First-principles data

| Formula | Symmetry | Case | Functional | V/N [Å³/atom] | measured |
|---|---|---|---|---|---|
| InSe (indium monoselenide) | C2/m | - | r²SCAN+rVV10 | 29 | - |
| Cd₃PbSe₄ | Cm | - | DFT (PBEsol) | 28 | - |
| MoMg₃N₄ | Pmn2₁ | - | HSE06 hybrid DFT | 13 | - |
| NaGaO₂ (sodium gallate) | I4̄2d | - | r2SCAN meta-GGA | 13 | NaGaO2 (Pna21): volume = 13.12 Å³/atom (diffraction) |
| Zn₃Mg₄O₇ | I4/mmm | biaxial ε_∥ = -4.5%, (001) plane | rigid-ion Morse (force field) | 9 | - |
| Hf₂GeSiO₈ | C2/m | - | r²SCAN+rVV10 | 10 | - |
| CdSnZn2Te4 | I-4 | - | r²SCANh | 34 | - |
| GaIn₃SeS₃ | Pm | biaxial ε_∥ = -3%, (001) plane | HISS+SOC | 24 | - |
| AuZr₂Mg | P4mm | - | MS-B86bl | 21 | - |
| Y₂TeS | R3̄m | - | r²SCAN+rVV10+SOC | 25 | - |
| Mg₂BaSeS₂ | Immm | under uniaxial strain of -1.5% in the [001] direction | optB88-vdW | 25 | - |
| monoclinic lanthanum niobate | - | under uniaxial strain of +1.6% in the [001] direction | r2SCAN meta-GGA | 14 | unstrained LaNbO4 (C2/c): volume = 13.95 Å³/atom (diffraction) |
| BiInO₄ | Cmmm | biaxial ε_∥ = -0.75%, (001) plane | r2SCAN meta-GGA | 13 | - |
| Al₅Ni₂Ru₃ | P4/mmm | - | rSCAN | 13 | - |
| ScKSe₂ | R3̄m | - | SevenNet-0+D3(BJ) (machine-learned potential) | 26 | - |
| Ta₄Ti₂ZrHfGe₄ | Amm2 | - | r2SCAN meta-GGA | 18 | - |
| CuRb₂KO₂ | I4/mmm | - | SOGGA | 23 | - |
| BiGaZn₂O₆ | R3 | - | SevenNet-0 (machine-learned potential) | 12 | - |
| B19 PtV | Pmma | under uniaxial strain of +1.5% in the [001] direction | PET-OMAD-S (machine-learned potential) | 14 | unstrained PtV (P4/mmm): volume = 14.08 Å³/atom (diffraction) |
| Sc₂O₃ (scandium oxide) | C2/m | - | DFT-LDA | 12 | Sc2O3 (Ia-3): volume = 11.80 Å³/atom (diffraction) |
| AuZr | Pmma | - | PET-OMat-S (machine-learned potential) | 20 | - |
| L21 GaNi₂V | - | - | DFT (PBEsol) | 12 | volume = 12.23 Å³/atom (diffraction) |
| AlB2-type NbB2 | P6/mmm | - | HISS | 9 | - |
| MgNbOsGa | F-43m | - | DFT-LDA | 15 | - |
| Cs₂TiF₆ (cesium hexafluorotitanate) | P3̄m1 | - | r2SCAN meta-GGA | 18 | volume = 18.59 Å³/atom (295 K, diffraction) |
| TiNbZrN₃ | P6₃22 | - | DFT-LDA | 11 | - |
| CuNa₂RbO₂ | I4/mmm | - | r2SCAN meta-GGA | 17 | - |
| In₅N₂PAs₂ | Imm2 | - | N12 | 22 | - |
| CuMoZr₂ | Fm3̄m | - | r2SCAN meta-GGA | 18 | - |
| SrAlInSnO6 | R3 | -2% biaxial strain in the (11-20) plane | r2SCAN meta-GGA | 14 | - |
| M-yttrium niobate | - | - | DFT (PBEsol) | 12 | volume = 12.36 Å³/atom (diffraction) |
| ScPO₄ (scandium phosphate) | P2₁/c | - | DFT (PBEsol) | 9 | ScPO4 (I41/amd): volume = 10.50 Å³/atom (diffraction) |